First-principles data

Q: What does GGA-PBEsol give for neutral Lu on the Re site (Lu_Re) in Lu-Re-Ni-Al compound LuReNiAl (space group F-43m, No. 216) (calculated in a cell of 32 atoms)?
A: The mean density of states in a window of roughly ±0.4 eV centred on E_F is 0.687 states/eV per atom.

Task: estimate the GGA-PBEsol result for O3-KCrS2.
Answer: highest spin magnetic moment among all atomic sites 2.727 Bohr magnetons
Experiment gives it an ordered moment of 3.04 μB (powder, for Cr, neutron diffraction).

Q: What does GGA-PBEsol give for the ordered In0.5Al0.5P0.5As0.5 (010) surface (space group Pm, No. 6) (14.3 Å thin film)?
A: The computed VBM–CBM gap is 0.84 eV.

Task: estimate the HSE06@PBE result for the neutral Te vacancy (V_Te) (next to 1 Cd and 3 Hg) in cadmium mercury zinc telluride (CdHgZnTe3) (space group P3m1, No. 156) (calculated in a cell of 24 atoms).
Answer: computed width of the largest electronic gap close to E_F 1.532 eV and computed energy gap between occupied and unoccupied states 1.532 eV